Calculated properties

DFT-PBEsol gives As4Li7Mn (space group P-42m, tetragonal) a total magnetic moment per atom of 0.17 Bohr magnetons per atom.

DFT (LDA) gives Co2Al5 (space group C2/m) (+1.6% biaxial strain in the (100) plane) a d_max from Co to its first coordination shell of 2.713 angstrom and a perpendicular strain ε_⊥ along the (100) normal of -1.430 %.

PET-OMat-S (machine-learned potential) gives InGa (space group Pm-3m) a ΔE_f of 0.05 eV atom⁻¹.

DFT-PBEsol gives PbGeSeS3 (space group P1) a theoretical E_g^dir of 0.679 eV.

SevenNet-0 (machine-learned potential) predicts that Cu2InScO4 (space group P-3m1) (on the lattice of Cu2InAlO4) (remark: without LO-TO splitting) has a top zone-centre optical mode of 766 1/cm.

WC predicts that N5Nb4Ta (space group Amm2, orthorhombic) has a DOS within ~0.2 eV of E_F of 0.103 states/eV per atom.

As measured, Co2SnTi (Fm-3m) has an ordered moment of 1.03 μB (for Co, Moment per Co). DFT-r2SCAN predicts that Heusler Co2SnTi has a largest on-site spin moment of 1.240 Bohr magnetons, a Poisson's ratio (Hill) of 0.274, a longitudinal wave speed c_L in a polycrystal of 5.881 km/s, a polycrystalline shear wave velocity of 3.281 km/s and a Θ_D (elastic) of 452.1 K.

Experimentally, unstrained O2Si (C2/c) has a volume of 17.22 Å³/atom (diffraction). PET-MAD-S 1.6 (machine-learned potential) gives O2Si (space group C2/c, monoclinic) (-1.6% [001] uniaxial strain) a volume per atom of 14.2 A^3/atom.

DFT-PBEsol gives C8Si7Sn (space group P3m1, trigonal) a ΔE_f of -0.07 eV atom⁻¹.

PBE+D3(BJ) predicts that S5Se3Sn4 (space group P3m1, trigonal) (-0.5% (0001) biaxial strain) has a strain energy per atom of 0.540 meV per atom and a mean biaxial stress (tension positive) of -0.697 GPa.

WC gives Au3Ge (space group Fm-3m, cubic) (in the Au3Cd lattice) a DOS within ~0.2 eV of E_F of 0.214 states/eV per atom and an avg. Fermi velocity v_F of 10.76 10⁵ m/s.

EAM (force field) predicts that CoFe3Ni5Pt3 (space group Pmmm, orthorhombic) has a volume per atom of 11.8 A^3/atom.